Computed values

| compound | symmetry | system | theory | result | experimental value |
|---|---|---|---|---|---|
| Zr3TiN4 | R-3m | compare: mixture | GGA-PBEsol | PBEsol equilibrium volume 11.18 A^3/atom; E_f (PBEsol) -1.895 eV/atom | - |
| Ni2Si3 | P63/mmc, #194 | compare: mixture | GGA-PBEsol | PBEsol equilibrium volume 12.78 A^3/atom; E_f (PBEsol) -0.490 eV/atom | - |
| BiLa31 | Pm-3m, #221 | compare: elements | GGA-PBEsol | PBEsol equilibrium volume 33.28 A^3/atom; E_f (PBEsol) -0.056 eV/atom | - |
| MnPt6W | P4/mmm, #123 | compare: mixture | GGA-PBEsol | PBEsol equilibrium volume 14.82 A^3/atom; E_f (PBEsol) -0.258 eV/atom; highest PBEsol on-site magnetic moment 3.54 μ_B | - |
| wadsleyite (Mg2O4Si) | - | compare: structure | GGA-PBEsol | PBEsol equilibrium volume 9.67 A^3/atom; E_f (PBEsol) -2.848 eV/atom | volume 9.63 Å³/atom (diffraction), formation enthalpy -2147 kJ/mol (powder, 298 K, drop-solution calorimetry) |
| Al5C3N | P63mc, #186 | compare: mixture | GGA-PBEsol | PBEsol equilibrium volume 11.32 A^3/atom; E_f (PBEsol) -0.350 eV/atom | volume 11.22 Å³/atom (diffraction) |
| Lu2W3O12 | Pbcn | compare: mixture | GGA-PBEsol | PBEsol equilibrium volume 20.27 A^3/atom; E_f (PBEsol) -2.661 eV/atom | - |
| AsCV3 | Cmcm, #63 | compare: mixture | GGA-PBEsol | PBEsol equilibrium volume 11.73 A^3/atom; E_f (PBEsol) -0.596 eV/atom | volume 12.21 Å³/atom (diffraction) |